{"compound": "rhombohedral barium orthoarsenate (Ba3(AsO4)2)", "space_group": "R-3m, no. 166", "method": "r2SCAN+rVV10", "volume [Å^3/atom]": 16, "experiment": "volume = 15.63 Å³/atom (diffraction)"}
{"compound": "Sr4Ti3O10", "space_group": "I4/mmm", "method": "r2SCAN+U+rVV10", "calculated density [g/cm3]": 5.09, "energy relative to competing phases [meV per atom]": -1}
{"compound": "Ba4Pb3BiO12", "space_group": "P2/m", "method": "DFT (r2SCAN)", "signed spin polarisation of the current (majority +, minority −) [%]": 0.00, "minimum plasma frequency over all directions [eV]": 1.50, "maximum plasma frequency over all directions [eV]": 2.86, "ρλ figure of merit [10⁻¹⁶ Ω m²]": 70.6, "ρλ along the best axis [10⁻¹⁶ Ω m²]": 52.9, "ρ × λ (worst-case axis) [10⁻¹⁶ Ω m²]": 171.6}
{"compound": "orthorhombic Y3GaS6", "space_group": "Cmc2_1, no. 36", "method": "DFT (r2SCAN)", "static dielectric constant": 13}
{"compound": "hexagonal K4Au6S5", "space_group": "P-62c, no. 190", "method": "r2SCAN+rVV10", "bulk modulus B0 [GPa]": 27}
{"compound": "CdAlSbTe", "space_group": "R3m", "method": "HSE06, on the structure from r2SCAN, of the electrons alone, at long wavelengths", "n (HSE06)": 2.948, "HSE06-calculated refractive-index anisotropy Δn": 0.042}
{"compound": "orthorhombic titanium(IV) oxysulfate (TiO(SO4))", "space_group": "Pnma, no. 62", "system": "gap: HSE06, wavelength: 589, thickness: 500", "method": "an independent-particle absorption spectrum (r2SCAN, shifted to HSE06's gap)", "theoretical offset of the absorption edge above Eg [eV]": 0.01, "refractive index at 589 nm": 1.91, "birefringence (λ = 589 nm)": 0.145}
{"compound": "rhombohedral Cd4TeS3", "space_group": "R3m, no. 160", "system": "(11-20)-oriented surface", "method": "r2SCAN+rVV10", "surface energy per unit area [J m-2]": 0.4}
{"compound": "tetragonal HfZrSb", "space_group": "I4/mmm, no. 139", "method": "DFT (r2SCAN)", "bulk modulus B0 [GPa]": 119}
{"compound": "orthorhombic MgNiSi2", "space_group": "Cmcm, no. 63", "method": "DFT (r2SCAN)", "volume [Å^3/atom]": 15}
{"compound": "orthorhombic Mg3MoN4", "space_group": "Pmn2_1, no. 31", "system": "temperature: 300, grain: 20, mass of: Mo, mass: 24.3", "method": "Boltzmann equation in the hybrid HSE06, with Mo's mass set to 24.3", "direction-averaged lattice thermal conductivity κ_lat at 300 K from the HSE06 phonon BTE with one element's atomic mass altered [W m-1 K-1]": 39.23, "largest principal value of the HSE06 BTE lattice thermal conductivity tensor at 300 K after mass substitution on one element [W m-1 K-1]": 41.65, "smallest principal value of the HSE06 BTE lattice thermal conductivity tensor at 300 K with the mass of one element artificially altered [W m-1 K-1]": 35.97, "ratio of maximum to minimum directional lattice thermal conductivity at 300 K from the Boltzmann transport equation with HSE06 and a modified atomic mass for one element": 1.16, "average κL without isotope scattering at 300 K (HSE06 BTE, one element's mass modified) [W m-1 K-1]": 41.39, "average fractional linewidth Γ/ω at T = 300 K from the HSE06 phonon BTE with a fictitious mass for one atomic species [%]": 0.66}
{"compound": "ZrMn6GaSn5", "space_group": "P-6m2", "method": "r2SCAN+DMFT at 600 K with a fixed double counting, paramagnetic, from the conductivity under 0.5 eV", "plasma energy ħω_p from σ1(ω) below 0.5 eV in dynamical mean-field theory [eV]": 3.31}
{"compound": "perovskite LuGaO3", "space_group": "Pnma, no. 62", "method": "hybrid DFT (HSE06)", "static dielectric constant": 19}
{"compound": "trigonal barium zincate (BaZnO2)", "space_group": "P3_121, no. 152", "method": "a thermal average over PBEsol's bands (fitted to HSE06's, with spin-orbit coupling)", "hole conductivity effective mass (HSE06 bands) [m₀]": 4.353}
{"compound": "hexagonal Pr10Sb3Te3", "space_group": "P-62m, no. 189", "method": "DFT (r2SCAN)", "ρph(300 K) along the best-conducting direction (r2SCAN) [μΩ·cm]": 23.78}
{"compound": "tetragonal TbCuSn2", "space_group": "P4/nmm, no. 129", "method": "DFT (r2SCAN)", "remark": "4f levels left out", "theoretical band gap Eg [eV]": 0.0}
{"compound": "Sc2RhGa", "space_group": "P4/mmm", "method": "DFT (r2SCAN)", "elastic shear modulus [GPa]": 43, "elastic modulus [GPa]": 113}
{"compound": "hexagonal Zn2InGaO5", "space_group": "P6_3/mmc, no. 194", "method": "hybrid DFT (HSE06)", "net magnetization [μB/atom]": 0.0}
{"compound": "orthorhombic PbHfS3", "space_group": "Pnma, no. 62", "method": "DD-RSH-CAM with spin-orbit coupling", "theoretical band gap Eg [eV]": 1.7}
{"compound": "tetragonal MgHgSi2P4", "space_group": "I-4, no. 82", "method": "G₀W₀@r2SCAN", "onset energy of fast electron-initiated impact ionization (G0W0) [eV]": 4.91, "theoretical Eg (G0W0, as used in the ionization rates) [eV]": 2.32, "G0W0 onset of fast hole-initiated impact ionisation [eV]": 4.2, "G0W0 electron lifetime at 15 eV above the CBM [fs]": 0.48}
{"compound": "H-phase Ti2AlN", "method": "phonons alone in PBEsol, at 300 K", "electron mean free path λ (300 K) [nm]": 8.7}
{"compound": "Ca2AlF7", "space_group": "Pnma", "method": "DFT (r2SCAN)", "high-frequency dielectric constant ε∞": 2.07}
{"compound": "monoclinic Ca6AlCr3Si6O24", "space_group": "C2/c, no. 15", "method": "r2SCAN+U", "calculated density [g/cm3]": 3.78, "energy relative to competing phases [meV per atom]": 1}
{"compound": "Al2GeTe", "space_group": "I-42d", "method": "r2SCAN+rVV10", "bulk modulus B0 [GPa]": 57}
{"compound": "orthorhombic MgZn2Te3", "space_group": "Imm2, no. 44", "method": "r2SCAN+rVV10", "formation energy from the elements [eV per atom]": -0.7}
{"compound": "monoclinic SrBiO3", "space_group": "P2_1/c, no. 14", "method": "perturbation theory (r2SCAN)", "ε∞ used in AMSET": 7.0}
{"compound": "MgAl2Te2S2", "space_group": "R-3m", "method": "r2SCAN+rVV10", "conduction-band density of states effective mass [m₀]": 1.70, "hole density-of-states effective mass [m₀]": 1.73, "minimum CB to CB+1 separation ΔE_min around the CBM [eV]": 0.16, "smallest principal value of the conduction-band effective mass tensor [m₀]": 0.27, "effective electron mass mn* in the direction of largest mass [m₀]": 1.75, "splitting between the spin-up and spin-down conduction band minima [eV]": 0.00}
{"compound": "anti-NiAs-type niobium mononitride", "method": "DFT (r2SCAN)", "bulk modulus B0 [GPa]": 334, "experiment": "NbN (hexagonal epsilon-NbN, P63/mmc): bulk modulus = 360 GPa (powder, synchrotron XRD in diamond-anvil cell)"}
{"compound": "BiSc3Te2", "space_group": "Immm", "system": "(103) surface", "method": "DFT (r2SCAN)", "surface energy per unit area [J m-2]": 0.4}
{"compound": "monoclinic WSi2O6", "space_group": "C2/c, no. 15", "method": "r2SCAN+U", "remark": "without scattering by spins", "lattice thermal conductivity along the a axis at 300 K from the Boltzmann transport equation with r2SCAN+U [W m-1 K-1]": 5.39, "r2SCAN+U phonon thermal conductivity in the b direction at 300 K from the Boltzmann transport equation [W m-1 K-1]": 4.22, "κL along c at 300 K (r2SCAN+U, phonon BTE) [W m-1 K-1]": 7.71, "r2SCAN+U Boltzmann-transport lattice thermal conductivity κl along the highest-κ direction at 300 K [W m-1 K-1]": 7.71, "κl,avg (300 K, isotopically pure, BTE, r²SCAN+U) [W m-1 K-1]": 5.70}
{"compound": "ScAuGe", "space_group": "P63mc", "method": "DFT (r2SCAN)", "net magnetization [μB/atom]": 0.0}
{"compound": "trigonal CaZn2As2", "space_group": "P-3m1, no. 164", "method": "hybrid DFT (HSE06)", "valence-band Nv*K* at the HSE06 level": 0.9, "smallest principal hole effective mass (HSE06) [m₀]": 0.30, "largest eigenvalue of the HSE06 hole effective mass tensor [m₀]": 0.50, "smallest HSE06-calculated vertical energy distance from the hole band to the next band near the VB edge [eV]": 0.05, "assured HSE06 complexity factor for holes": 0.9, "assured HSE06 hole DOS effective mass [m₀]": 0.33}